PBE predicts that terbium thulium niobium oxide (TbTm2NbO7) in Cm has a formation energy of -3.3 eV per atom.
PBE force theorem, mean field gives CoNi2Pt in I4/mmm (transition: Curie) a mean-field Curie temperature by the force theorem of 1003 K.
r2SCAN gives BaCd(SO4)2 in P321 a magnetic moment of 0.0 μB per atom.
r²SCAN+rVV10 gives CsLuHf2O6 in P-1 a formation energy of -3.5 eV per atom.
r2SCAN gives beta-SrCN2 in R-3m a magnetic moment of 0.0 μB per atom.
HSE06 gives potassium molybdenum fluoride (KMo2F7) in Fm-3m a largest atomic moment of 1.71 μB, a magnetisation of 0.00 T and a lead of parallel spins over the best other order of -135 meV per magnetic atom.
PBE predicts that Cs2CrO4 in C2/m has a calculated least direct gap of 3.10 eV.
r²SCAN+U predicts that Ce2YbUO6 in P21/c has a magnetic moment of 0.4 μB per atom.
r²SCAN+rVV10 with independent particles and HSE06's gap predicts that potassium copper gold bromide (K2CuAuBr6) in P2_1/c (gap: HSE06, wavelength: 1550, thickness: 500) has a spread of the onset of absorption between polarisations of 0.48 eV, a limiting solar efficiency of a film 500 nm thick of 21.3 % and an electronic permittivity by independent particles of 11.44.
PBE gives GdNiCu2 intermetallic in R-3m a magnetic moment of 0.0 μB per atom.
G0W0 with spin-orbit coupling predicts that BaHAt in Pnma has a calculated band gap of 4.4 eV.
r2SCAN predicts that gadolinium iron silicide (GdFe4Si4) in P4/nmm has a magnetic moment of 1.0 μB per atom.
r²SCAN+rVV10 predicts that Cs2TaNF4 in P4mm has a volume of 22 Å³ per atom.
r²SCAN+rVV10 gives CuMn2O5(OH) in Pmn2_1 a density of 5.32 g/cm³, an energy above competing phases of 28 meV/atom and a cohesive energy of 4.59 eV/atom.
r²SCAN+U gives sodium barium vanadium oxide (NaBaVO4) in P1 a calculated band gap of 4.2 eV.
r²SCAN+rVV10 predicts that zinc indium bromide (ZnIn2Br4) in P2_1 has a magnetic moment of 0.0 μB per atom.
HSE06 gives YSb3F12 in Cm a calculated band gap of 5.9 eV.
r2SCAN gives Ca2Rh3ZnP4 in P-4m2 a magnetic moment of 0.0 μB per atom.
r2SCAN gives ZrGeSb in P4/nmm a shear modulus of 78 GPa and a Young's modulus of 188 GPa.
r2SCAN predicts that barium strontium tungsten oxide (BaSrWO5) in P2_1/m has a density of 5.84 g/cm³, an energy above competing phases of 73 meV/atom and a cohesive energy of 6.13 eV/atom.
r²SCAN+rVV10 predicts that K2SbAs3Te2 in P1 has a density of 4.30 g/cm³, an energy above competing phases of 30 meV/atom and a cohesive energy of 2.87 eV/atom.
Experiment gives AlPNCl5 (phase not stated) a density of 1.91 g/cm³ (single crystal, triclinic, X-ray density). r²SCAN+rVV10 predicts that AlPNCl5 in P-1 has a density of 2.00 g/cm³, an energy above competing phases of 54 meV/atom and a cohesive energy of 3.59 eV/atom.
r2SCAN gives Li5B3O4F6 in P1 a formation energy of -2.9 eV per atom.
HSE06 predicts that Tm(OH)3 in Cc (remark: 4f levels left out) has a calculated band gap of 6.8 eV.
r2SCAN gives La2CuAs2 in P63/mmc a density of 6.65 g/cm³, an energy above competing phases of 87 meV/atom, a cohesive energy of 4.88 eV/atom and a states at Fermi level of 0.41 per eV per atom.
r2SCAN predicts that Li2CdGe in F-43m has a formation energy of -0.3 eV per atom.
PBE predicts that La2CuScS5 in Cmc21 (no spin) has a density of 4.75 g/cm³ and a cohesive energy of 5.31 eV/atom.
r2SCAN predicts that FrRbHfF6 in P63mc has an electronic permittivity by r2SCAN of 2.15.
Measurements on LaOF (R-3m) find a formation enthalpy of -1211 kJ/mol (powder, 298 K, oxide melt drop solution calorimetry). r2SCAN gives LaOF in P4_2/mmc a formation energy of -4.1 eV per atom.
Experimentally, ScPdSb (F-43m) has a band gap of 0.23 eV. HSE06 gives half-Heusler ScPdSb in F-43m a calculated band gap of 0.5 eV.
r2SCAN predicts that barium calcium beryllium phosphide (BaCaBe4P4) in Cmmm has a magnetic moment of 0.0 μB per atom.
r2SCAN gives Zr5CdPb3 intermetallic in P6_3/mcm a magnetic moment of 0.0 μB per atom.